{"formula": "Tl2O3", "sg": "Ia-3, No. 206", "xc": "PBE0", "calculated band gap [eV]": 0.91, "measured": "band gap = 1.4 eV"}
{"formula": "CuAlTe2", "sg": "I-42d", "case": "on the r2SCAN+rVV10 structure", "xc": "B3LYP", "calculated band gap [eV]": 2.56, "measured": "band gap = 2.06 eV (chalcopyrite, 300 K)"}
{"formula": "Li2SO4·H2O", "sg": "P21, No. 4", "xc": "r2SCAN0", "calculated band gap [eV]": 8.89}
{"formula": "orthorhombic SrPbO3", "sg": "Pnma", "xc": "LDA", "calculated band gap [eV]": 0.96, "measured": "band gap = 1.76 eV (optical)"}
{"formula": "HgF", "sg": "I4/mmm", "xc": "B3LYP", "calculated band gap [eV]": 3.39}
{"formula": "CaTa4O11", "sg": "P6322, No. 182", "case": "r2SCAN-optimized structure", "xc": "G₀W₀@HSE06", "calculated band gap [eV]": 5.87, "measured": "band gap = 4.5 eV (optical transmission)"}
{"formula": "Pb4Ga4GeS12", "sg": "P-421c, No. 114", "xc": "r2SCAN0", "calculated band gap [eV]": 4.09, "measured": "band gap = 2.35 eV (tetragonal, approximate)"}
{"formula": "ZrSiO4", "sg": "I41/amd, No. 141", "case": "r2SCAN-optimized structure", "xc": "G₀W₀@r2SCAN", "calculated band gap [eV]": 7.26, "measured": "band gap = 6.5 eV (body-centred tetragonal, approximate)"}
{"formula": "Tl2Hg3Se4", "sg": "C2/c, No. 15", "case": "cell and ions relaxed in r2SCAN+rVV10", "xc": "PBE0", "calculated band gap [eV]": 2.39, "measured": "optical gap = 1.57 eV (at an unstated temperature)"}
{"formula": "Fe2Ge3", "sg": "P-4c2, No. 116", "xc": "r2SCANh", "calculated band gap [eV]": 0.31}
{"formula": "chalcopyrite ZnGeP2", "sg": "I-42d, No. 122", "xc": "BEEF-vdW", "calculated band gap [eV]": 1.17, "measured": "band gap = 2.0 eV (single crystal, absorption edge and electroreflectance)"}
{"formula": "NbS2Cl2", "sg": "C2/m, No. 12", "xc": "B3LYP", "remark": "it relaxed far from the starting structure", "calculated band gap [eV]": 3.08, "measured": "band gap = 1.89 eV (single crystal, 298 K, indirect, optical absorption)"}
{"formula": "δ-Er2S3", "sg": "P21/m", "case": "on the r2SCAN structure", "xc": "G₀W₀@HSE06", "remark": "4f levels left out", "calculated band gap [eV]": 3.04, "measured": "band gap = 2.58 eV (monoclinic, single crystal)"}
{"formula": "tetragonal PbTiO3", "sg": "P4mm", "case": "on the r2SCAN structure", "xc": "r2SCANh", "calculated band gap [eV]": 2.89}
{"formula": "SnP2S6", "sg": "R3", "case": "on the r2SCAN+rVV10 structure", "xc": "HSE", "calculated band gap [eV]": 2.16, "measured": "band gap = 2.3 eV (layered rhombohedral R3, single crystal, UV-Vis-NIR transmission)"}
{"formula": "NaBa4Sb3O12", "sg": "Im-3m, No. 229", "xc": "revPBE", "calculated band gap [eV]": 1.56}